compound	symmetry	system	theory	remark	result	measured
Al3Ga2P4As	R3m	-	PET-MAD-S 1.6 (machine-learned potential)	-	min. optical phonon freq. at Γ (imag. as negative) 53.44 1/cm	-
Li2RhAl	F-43m	-	DFT (PBEsol)	-	density of states within about 0.2 eV of the Fermi energy 0.333 states/eV per atom; average electron speed at the Fermi level 7.747 10⁵ m/s; polycrystalline shear modulus in the Voigt-Reuss-Hill approximation 39.28 GPa; E_VRH 102.3 GPa; C11 114.6 GPa; C12 71.88 GPa	-
InGaPAs	P3m1	+2.25% uniaxial strain along [0001]	DFT (PBEsol)	-	cell volume per atom 24 Å^3/atom	-
linnaeite (Co3S4)	-	-1% biaxial strain in the (001) plane	DFT (PBEsol)	-	theoretical electronic band gap 0.0 eV	-
Rb2PtC2	P-3m1	-	SevenNet-0 (machine-learned potential)	-	cell volume per atom 27 Å^3/atom	volume 26.08 Å³/atom (diffraction)
LuIn2GaO6	R3	-	MACE-MPA-0 (machine-learned potential)	-	heat of formation -2.3 eV/atom	-
Al2CTe	R3m	+1.5% shear strain between [1-100] and [0001]	rev-vdW-DF2	-	strain energy per atom 0.310 meV atom⁻¹; σ_shear 0.342 GPa	-
ordered Cd0.5Zn0.5O	P-4m2	+1.5% shear strain between [110] and [001]	DFT-LDA	without LO-TO splitting	highest Γ-point phonon frequency 518 1/cm	-